Formula  Space group  experimental value  Method  Remark  Result
V6CuO15  #8  -  r²SCAN+U  the magnetic order is undecided  maximum local magnetic moment 0.29 μ_B; saturation magnetization 0.04 T; magnitude of the spin polarisation P at the Fermi energy 100 %; energy of the lowest non-ferromagnetic order relative to the ferromagnetic state 0.0 meV per magnetic atom
C15b Laves phase Ni4MgCa  -  -  r²SCAN  -  maximum local magnetic moment 0.40 μ_B; saturation magnetization 0.19 T; magnitude of the spin polarisation P at the Fermi energy 47 %; energy of the lowest non-ferromagnetic order relative to the ferromagnetic state 9.4 meV per magnetic atom
RuSr3O6  #14  -  r²SCAN  the magnetic order is undecided  maximum local magnetic moment 1.09 μ_B; saturation magnetization 0.16 T; energy of the lowest non-ferromagnetic order relative to the ferromagnetic state -1 meV per magnetic atom
Sn6Fe6Sc  #191  -  r²SCAN  -  maximum local magnetic moment 2.70 μ_B; saturation magnetization 0.00 T; magnitude of the spin polarisation P at the Fermi energy 0.00 %; energy of the lowest non-ferromagnetic order relative to the ferromagnetic state -11 meV per magnetic atom
LaGdO2  R-3m  -  r²SCAN+rVV10  -  maximum local magnetic moment 6.86 μ_B; saturation magnetization 0.00 T; magnitude of the spin polarisation P at the Fermi energy 0.00 %; energy of the lowest non-ferromagnetic order relative to the ferromagnetic state -8 meV per magnetic atom
CoMn2  #139  -  r²SCAN  -  maximum local magnetic moment 3.40 μ_B; saturation magnetization 0.00 T; magnitude of the spin polarisation P at the Fermi energy 0.00 %; energy of the lowest non-ferromagnetic order relative to the ferromagnetic state -182.9 meV per magnetic atom
Ruddlesden–Popper V2Sr3O7  #139  -  r²SCAN  the magnetic order is undecided  maximum local magnetic moment 0.81 μ_B; saturation magnetization 0.16 T; magnitude of the spin polarisation P at the Fermi energy 100 %; energy of the lowest non-ferromagnetic order relative to the ferromagnetic state 0.0 meV per magnetic atom
Zn5Fe6  #12  -  r²SCAN  -  maximum local magnetic moment 2.83 μ_B; saturation magnetization 1.24 T; magnitude of the spin polarisation P at the Fermi energy 38 %; energy of the lowest non-ferromagnetic order relative to the ferromagnetic state 58 meV per magnetic atom
Ni5Lu  #191  -  r²SCAN  -  maximum local magnetic moment 0.52 μ_B; saturation magnetization 0.29 T; magnitude of the spin polarisation P at the Fermi energy 52 %; energy of the lowest non-ferromagnetic order relative to the ferromagnetic state 26 meV per magnetic atom
La7Mo7O30  R-3  -  r²SCAN+U  the magnetic order is undecided  maximum local magnetic moment 1.67 μ_B; saturation magnetization 0.06 T; energy of the lowest non-ferromagnetic order relative to the ferromagnetic state 0.0 meV per magnetic atom
Nd3CoGe2  Pnma  -  r²SCAN  4f moments left out  maximum local magnetic moment 1.38 μ_B; saturation magnetization 0.01 T; magnitude of the spin polarisation P at the Fermi energy 67 %; energy of the lowest non-ferromagnetic order relative to the ferromagnetic state 12 meV per magnetic atom
Co5FeGe3  #193  -  r²SCAN  -  maximum local magnetic moment 2.84 μ_B; saturation magnetization 0.50 T; magnitude of the spin polarisation P at the Fermi energy 36 %; energy of the lowest non-ferromagnetic order relative to the ferromagnetic state -21 meV per magnetic atom
Ti2AlO5  #63  -  r²SCAN+U  the magnetic order is undecided  maximum local magnetic moment 0.34 μ_B; saturation magnetization 0.13 T; energy of the lowest non-ferromagnetic order relative to the ferromagnetic state 1 meV per magnetic atom
CrLiS2  #164  ordered moment 2.26 μB (for Cr, powder neutron diffraction)  r²SCAN  -  maximum local magnetic moment 2.72 μ_B; saturation magnetization 0.00 T; energy of the lowest non-ferromagnetic order relative to the ferromagnetic state -12 meV per magnetic atom
TiNiTeO6  #102  -  r²SCAN  -  maximum local magnetic moment 1.65 μ_B; saturation magnetization 0.00 T; energy of the lowest non-ferromagnetic order relative to the ferromagnetic state -8 meV per magnetic atom
V5Te8  #12  -  r²SCAN  -  maximum local magnetic moment 2.01 μ_B; saturation magnetization 0.32 T; magnitude of the spin polarisation P at the Fermi energy 79 %; energy of the lowest non-ferromagnetic order relative to the ferromagnetic state 16 meV per magnetic atom
W2ScFeO8  #2  -  r²SCAN+U  -  maximum local magnetic moment 3.36 μ_B; saturation magnetization 0.00 T; energy of the lowest non-ferromagnetic order relative to the ferromagnetic state -38 meV per magnetic atom
Hf2MnSi2  P4/mbm  -  r²SCAN  -  maximum local magnetic moment 3.17 μ_B; saturation magnetization 0.37 T; magnitude of the spin polarisation P at the Fermi energy 27 %; energy of the lowest non-ferromagnetic order relative to the ferromagnetic state 62 meV per magnetic atom
spinel Ti2LiO4  -  -  r²SCAN  the magnetic order is undecided  maximum local magnetic moment 0.20 μ_B; saturation magnetization 0.09 T; magnitude of the spin polarisation P at the Fermi energy 23 %; energy of the lowest non-ferromagnetic order relative to the ferromagnetic state 4 meV per magnetic atom
TiSb  P63/mmc  -  r²SCAN  -  maximum local magnetic moment 0.57 μ_B; saturation magnetization 0.00 T; magnitude of the spin polarisation P at the Fermi energy 0.00 %; energy of the lowest non-ferromagnetic order relative to the ferromagnetic state -8 meV per magnetic atom
Rb3MnO3  P21/c  -  r²SCAN+U  -  maximum local magnetic moment 3.12 μ_B; saturation magnetization 0.00 T; energy of the lowest non-ferromagnetic order relative to the ferromagnetic state -32 meV per magnetic atom
SrV2O10P2  #43  ordered moment 0.9 μB (powder, for V, 1.8 K, saturation magnetization per V)  r²SCAN+U  the magnetic order is undecided  maximum local magnetic moment 0.75 μ_B; saturation magnetization 0.14 T; energy of the lowest non-ferromagnetic order relative to the ferromagnetic state 0.0 meV per magnetic atom
MoCu6O8  #148  -  r²SCAN+U+rVV10  -  maximum local magnetic moment 1.29 μ_B; saturation magnetization 0.00 T; energy of the lowest non-ferromagnetic order relative to the ferromagnetic state -51 meV per magnetic atom
Ti3Fe3Li4Sb2O16  #1  -  r²SCAN+U  -  maximum local magnetic moment 3.93 μ_B; saturation magnetization 0.00 T; energy of the lowest non-ferromagnetic order relative to the ferromagnetic state -9 meV per magnetic atom